DFT results

| Crystal | Space group | System | Method | Remark | Result | experiment |
|---|---|---|---|---|---|---|
| NbBSe | R-3m | +1.5% uniaxial strain parallel to [1-100] | r2SCAN+D3(BJ) | - | cell length c 29.57 angstrom; volumetric mass density 6.697 g/cm^3; mean nearest-neighbour (NN) spacing 2.295 angstrom; shortest Nb–neighbor distance in the first coordination shell 2.430 angstrom; first-shell Nb bond distance (max.) 2.592 angstrom; average Poisson strain -0.288 % | - |
| LaYBi2 | R-3m | biaxially strained by +1% in the (10-10) plane | DFT-r2SCAN | - | cell length c 22.67 angstrom; volumetric mass density 7.744 g/cm^3; mean nearest-neighbour (NN) spacing 3.222 angstrom; shortest La–neighbor distance in the first coordination shell 3.307 angstrom; first-shell La bond distance (max.) 3.320 angstrom; out-of-plane strain normal to (10-10) -0.830 % | - |
| InSCl | R3m | - | r2SCAN+D3(BJ) | doubtful: two programs disagree under rev-vdW-DF2 | cell length c 18.54 angstrom | - |
| CdSiP2 chalcopyrite | - | +1% uniaxial strain parallel to [100] | DFT-HSE06 | - | cell length c 10.44 angstrom; volumetric mass density 3.943 g/cm^3; mean nearest-neighbour (NN) spacing 2.335 angstrom; shortest Si–neighbor distance in the first coordination shell 2.255 angstrom; first-shell Si bond distance (max.) 2.258 angstrom; average Poisson strain -0.339 % | unstrained CdSiP2 (chalcopyrite, I-42d): a = 5.678, c = 10.431 Å (298 K), density = 3.997 g/cm³ (X-ray) |
| ordered Cd0.6Hg0.4Se | I-4m2 | +2% uniaxial strain parallel to [100] | DFT-r2SCAN | - | cell length c 30.20 angstrom; volumetric mass density 6.430 g/cm^3; mean nearest-neighbour (NN) spacing 2.665 angstrom; shortest Hg–neighbor distance in the first coordination shell 2.678 angstrom; first-shell Hg bond distance (max.) 2.684 angstrom; average Poisson strain -0.744 % | - |
| HgBeC4N4S4 | I-4 | - | DFT-r2SCAN | doubtful: two programs disagree under PBEsol | cell length c 4.808 angstrom | - |
| CaY2SnO6 | R3 | +3% biaxial strain in the (10-10) plane | DFT-HSE06 | - | cell length c 15.40 angstrom; volumetric mass density 5.007 g/cm^3; mean nearest-neighbour (NN) spacing 2.145 angstrom; shortest O–neighbor distance in the first coordination shell 2.072 angstrom; first-shell O bond distance (max.) 2.579 angstrom; out-of-plane strain normal to (10-10) -2.326 % | - |
| LaNiCuGa | R3m | -3% uniaxial strain parallel to [1-100] | DFT-r2SCAN | - | cell length c 14.87 angstrom; volumetric mass density 7.340 g/cm^3; mean nearest-neighbour (NN) spacing 2.519 angstrom; shortest Ga–neighbor distance in the first coordination shell 2.385 angstrom; first-shell Ga bond distance (max.) 2.516 angstrom; average Poisson strain 1.010 % | - |
| MgSnN2 | I-42d | +1% uniaxial strain parallel to [100] | DFT-r2SCAN | - | cell length c 9.530 angstrom; volumetric mass density 5.081 g/cm^3; mean nearest-neighbour (NN) spacing 2.081 angstrom; shortest N–neighbor distance in the first coordination shell 2.077 angstrom; first-shell N bond distance (max.) 2.096 angstrom; average Poisson strain -0.371 % | - |
| ordered Ga0.5Al0.5O | R-3m | -1.2% uniaxial strain parallel to [1-100] | DFT-r2SCAN | - | cell length c 18.20 angstrom; volumetric mass density 5.232 g/cm^3; mean nearest-neighbour (NN) spacing 1.920 angstrom; shortest Al–neighbor distance in the first coordination shell 1.877 angstrom; first-shell Al bond distance (max.) 1.891 angstrom; average Poisson strain 0.187 % | - |
| MgAu2F8 | C2/m | - | r2SCAN+rVV10 | doubtful | cell length c 5.320 angstrom | - |
| Ba2LiAuAs2 | P-6m2 | biaxially strained by -2% in the (10-10) plane | DFT-r2SCAN | - | cell length c 8.828 angstrom; volumetric mass density 6.536 g/cm^3; mean nearest-neighbour (NN) spacing 2.886 angstrom; shortest As–neighbor distance in the first coordination shell 2.613 angstrom; first-shell As bond distance (max.) 2.691 angstrom; out-of-plane strain normal to (10-10) 1.156 % | - |
| AlCu | P6/mmm | - | DFT-r2SCAN | doubtful: the k-mesh, or the interpolation on it, may be too coarse | cell length c 4.137 angstrom | - |
| HgSc4As4Se | R3m | -3% uniaxial strain parallel to [11-20] | DFT-HSE06 | - | cell length c 52.95 angstrom; volumetric mass density 4.443 g/cm^3; mean nearest-neighbour (NN) spacing 2.607 angstrom; shortest Se–neighbor distance in the first coordination shell 2.572 angstrom; first-shell Se bond distance (max.) 2.747 angstrom; average Poisson strain 1.169 % | - |
| Hf3Fe2Ni | P4/mmm | +3% uniaxial strain parallel to [100] | DFT-r2SCAN | - | cell length c 9.434 angstrom; volumetric mass density 12.51 g/cm^3; mean nearest-neighbour (NN) spacing 2.723 angstrom; shortest Fe–neighbor distance in the first coordination shell 2.719 angstrom; first-shell Fe bond distance (max.) 2.724 angstrom; average Poisson strain -0.828 % | - |
| CdZnGeSe4 | I-4 | -1.2% uniaxial strain along [100] | DFT-r2SCAN | - | cell length c 11.78 angstrom; volumetric mass density 5.239 g/cm^3; mean nearest-neighbour (NN) spacing 2.434 angstrom; shortest Se–neighbor distance in the first coordination shell 2.381 angstrom; first-shell Se bond distance (max.) 2.642 angstrom; average Poisson strain 0.506 % | - |
| 3R-AgInO2 | - | -1% uniaxial strain parallel to [11-20] | DFT-HSE06 | - | cell length c 18.92 angstrom; volumetric mass density 7.177 g/cm^3; mean nearest-neighbour (NN) spacing 2.106 angstrom; shortest O–neighbor distance in the first coordination shell 2.083 angstrom; first-shell O bond distance (max.) 2.186 angstrom; average Poisson strain 0.249 % | unstrained AgInO2 (3-layer polytype, R-3m): a = 3.276, c = 18.875 Å (powder X-ray diffraction) |
| ilmenite-type MgGeO3 | R-3 | biaxially strained by -1.5% in the (10-10) plane | DFT-HSE06 | - | cell length c 13.54 angstrom; volumetric mass density 5.081 g/cm^3; mean nearest-neighbour (NN) spacing 1.877 angstrom; shortest Mg–neighbor distance in the first coordination shell 1.990 angstrom; first-shell Mg bond distance (max.) 2.181 angstrom; out-of-plane strain normal to (10-10) 0.967 % | unstrained MgGeO3 (R-3): a = 4.937, c = 13.741 Å (298 K, X-ray powder diffraction); unstrained MgGeO3 (ilmenite, R-3): density = 4.97 g/cm³ |
| Cu3PO4 | P-3m1 | - | r2SCAN+D3(BJ) | doubtful: two programs disagree under rVV10 | cell length c 5.140 angstrom | - |
| CaC2-type BaO2 | - | -0.75% uniaxial strain parallel to [001] | DFT-r2SCAN | doubtful: two programs disagree under PBEsol | cell length c 6.807 angstrom; mean nearest-neighbour (NN) spacing 1.873 angstrom; shortest Ba–neighbor distance in the first coordination shell 2.664 angstrom | unstrained BaO2 (tetragonal CaC2 type, I4/mmm): a = 3.815, c = 6.851 Å (298 K) |
| γ-H4NBr | P4/nmm | +1.5% uniaxial strain along [100] | HSE06+D3 | - | cell length c 4.106 angstrom; volumetric mass density 2.403 g/cm^3; mean nearest-neighbour (NN) spacing 1.253 angstrom; shortest H–neighbor distance in the first coordination shell 1.031 angstrom; first-shell H bond distance (max.) 1.032 angstrom; average Poisson strain -0.410 % | unstrained H4NBr (solid, Pm-3m): density = 2429 kg/m³, or 2.429 g/cm³ (293 K); unstrained H4NBr (γ (B25), P4/nmm): a = 5.71, c = 4.05 Å (173 K) |
| PbF4 | I4/mmm | biaxially strained by +1% in the (001) plane | rev-vdW-DF2 | doubtful | cell length c 7.990 angstrom | unstrained PbF4 (I4/mmm): a = 4.247, c = 8.03 Å (diffraction) |
| Na2AuF | R-3m | - | DFT-r2SCAN | doubtful | cell length c 22.71 angstrom | - |
| PbSn2Se2Te | P3m1 | - | DFT-r2SCAN | doubtful: the cell may not be fully relaxed | cell length c 10.72 angstrom; mean nearest-neighbour (NN) spacing 3.056 angstrom | - |